## trigonal RbKSeS [P3m1]
PBEsol results
elastic constant C33: 22.12 GPa
elastic constant C44: 9.81 GPa
Poisson's ratio (Hill average): 0.265
longitudinal speed of sound in a polycrystal: 3.168 km/s
transverse speed of sound in a polycrystal: 1.791 km/s
elastic Debye temperature: 184.0 K

## Ba2TlNbO6 [I4/m]
r²SCAN results
electron effective mass: 0.33 electron masses

## monoclinic Cd2Zn [C2/m], cell parameters taken from Au2Zn
HSE06 results
density of states within about 0.2 eV of the Fermi level: 0.258 states/eV per atom
mean Fermi velocity: 14.18 10⁵ m/s

## rhombohedral Sn2Si3C4Ge [R3m]
PET-OMAD-S (machine-learned potential) results
lowest optical phonon at the zone centre (negative if imaginary): 65.66 cm⁻¹

## tetragonal molybdenum digermanide
LDA results
calculated band gap: 0.00 eV
experiment: MoGe2 (phase not stated): band gap = 0 eV (metallic, no gap)

## rhombohedral indium sulphide [R-3c], shear strain of +1.5% between the [0001] and [1-100] directions
HSE06 results
mean distance to the nearest neighbour: 2.557 Å
shortest distance from S to its first shell of neighbours: 2.555 Å
longest distance from S to its first shell of neighbours: 2.724 Å

## monoclinic PNO [Cc], under biaxial strain of +3% in the (001) plane, other dimensions fixed
HSE06 results
calculated smallest direct gap: 6.852 eV
energy relative to the unstrained cell: 6.692 meV/atom
mean in-plane stress, positive in tension: 3.057 GPa

## trigonal Zr4Ga2CN [P-3m1]
r²SCAN results
resistivity from phonons at 300 K (in the basal plane): 27.68 μΩ cm
resistivity from phonons at 300 K (along c): 52.91 μΩ cm
electron-phonon coupling constant λ: 0.358
electrons' mean free path at 300 K: 7.450 nm

## Sn3Ge2C [I-4m2], +1% uniaxial strain along [001]
r²SCAN results
volume: 24.2 Å³ per atom

## tetragonal silver aluminium telluride [I-42d], under uniaxial strain of -1.6% in the [110] direction
PET-OMAD-S (machine-learned potential) results
volume: 29.9 Å³ per atom
experiment: unstrained AgAlTe2 (I-42d): volume = 29.31 Å³/atom (diffraction)

## orthorhombic ScTiIr2 [Cmmm]
optB88-vdW results
formation energy: -0.98 eV per atom

## RbLiCd3O4 [Cm]
revTPSS results
remark: doubtful: it includes the strain energy of another functional's geometry
formation energy: -1.18 eV per atom

## monoclinic InGa2N2As [Cm]
r²SCAN results
mean distance from Ga to its 2 nearest neighbours: 1.990 Å

## orthorhombic CrRe3Fe2Al2 [Fmmm]
r²SCAN results
bulk modulus: 273 GPa

## O3-sodium cobalt oxide, +2% biaxial strain parallel to (0001)
HSE06 results
calculated band gap: 3.92 eV

## triclinic CdPbGePAs [P1]
LDA results
calculated band gap: 0.00 eV

## orthorhombic Al4BSb5 [Imm2]
r²SCAN results
lowest optical phonon at the zone centre (negative if imaginary): 56.05 cm⁻¹
mean lattice thermal conductivity at 300 K: 31.32 W/(m K)
mean lattice thermal conductivity at 300 K with a single isotope of each element: 32.63 W/(m K)

## MnTiNbAu [P4mm]
AM05 results
density of states within about 0.2 eV of the Fermi level: 0.821 states/eV per atom
mean Fermi velocity: 3.171 10⁵ m/s
spin polarisation near the Fermi level: -31.33 %
largest spin moment on one atom: 2.966 μB

## tetragonal Cs2MgI4 [I4/mmm]
BLYP results
formation energy: -1.44 eV per atom

## t-elemental selenium, under biaxial strain of -2.25% in the (10-10) plane, other dimensions fixed
HSE06+D3 results
calculated band gap: 1.98 eV
experiment: unstrained Se (hexagonal, P3121): band gap = 1.74 eV (300 K)

## rhombohedral GaAl2BAs4 [R3m]
optB86b-vdW results
remark: doubtful: the gap is so narrow that the bands may be inverted
electron effective mass: 0.09 electron masses

## hexagonal Y3IrNi2Al3 [P-62m], cell parameters taken from Y3IrPd2Al3
HSE06 results
density of states within about 0.2 eV of the Fermi level: 0.584 states/eV per atom

## tetragonal K2NaLiSe2 [P-4m2]
HSE06 results
calculated smallest direct gap: 3.386 eV

## tetragonal AuAg2In [I-4m2]
HSE06 results
formation energy: -0.13 eV per atom